First-principles data

formula	space group	system	method	remark	result	measured
HgNa<sub>2</sub>SiS<sub>2</sub>Se<sub>2</sub>	Fmm2	-	PBEsol	doubtful	hole conductivity effective mass (directional harmonic mean) 0.966 m0	-
NiCoIrTa	I-4m2	keeping the TaIrPtNi lattice	r²SCAN	-	lowest optical phonon frequency at Γ (imaginary shown as negative) 86.35 cm⁻¹	-
BaPtGa	P63/mmc	-	SevenNet-l3i5 (machine-learned potential)	-	heat of formation -0.8 eV/atom	-
Cs2HgPbS4	C2	-	PET-OMat-S (machine-learned potential)	-	lowest optical phonon frequency at Γ (imaginary shown as negative) 30.76 cm⁻¹	-
CaN<sub>2</sub>Cl<sub>2</sub>	C2/m	(001) plane strained biaxially by +2.4%, remaining dimensions unchanged	G0W0+BSE	-	optical gap (lowest bright exciton) 7.816 eV; BSE refractive index at 589 nm 1.539	-
Ga<sub>2</sub>AlInS<sub>6</sub>	Cm	-	HSE06	-	theoretical E<sub>g</sub>^dir 2.279 eV	-
Na<sub>2</sub>TiF<sub>6</sub> (disodium hexafluorotitanate)	P-62m	keeping the Na<sub>2</sub>ZrF<sub>6</sub> lattice	r²SCAN	-	direction-averaged optical dielectric constant 2.577; direction-averaged n(0) 1.605; birefringence Δn (n<sub>e</sub> − n<sub>o</sub>) 0.141	unstrained Na2TiF6 (hexagonal, P321): refractive index 1.412 (at 589 nm, along c)
wurtz-stannite AgCd2GaSe4	Pmn21	-	r²SCAN	-	theoretical electronic band gap 1.0 eV	band gap 1.7 eV (293 K, optical absorption edge)
Ga<sub>2</sub>MgSeSTe<sub>2</sub>	P1	-	HSE06	-	theoretical electronic band gap 2.4 eV	-
2H-SnS2	P-3m1	-1% uniaxial strain along [1-100]	r²SCAN+rVV10	-	cell volume per atom 23 Å³/atom	-
Ga<sub>4</sub>PAs<sub>2</sub>Sb	P-4m2	-	r²SCAN	-	a 4.054 angstrom; lattice constant c 11.45 angstrom; calculated density 5.133 g cm⁻³; nearest-neighbor distance averaged over all atoms 2.460 angstrom	-
CO<sub>2</sub> (carbon dioxide)	R-3c	-	PET-OMAD-S+D3(BJ) (machine-learned potential)	-	lowest optical phonon frequency at Γ (imaginary shown as negative) 27.01 cm⁻¹	-
ZnCd4S4Te	I-4	-	rSCAN	-	theoretical E<sub>g</sub>^dir 1.472 eV	-
InPbO3	P-31m	-	PBE0-1/3+SOC	-	cell volume per atom 18 Å³/atom	-
AlNbO4	I41md	+2.25% shear strain between [001] and [100]	MACE-MPA-0 (machine-learned potential)	-	energy difference ΔE with respect to the unstrained lattice 1.760 meV/atom; shear component of the stress tensor 2.338 GPa	-
TaRbSI<sub>3</sub>Cl	P1	-	r²SCAN	doubtful	conduction-band effective mass 1.76 m0	-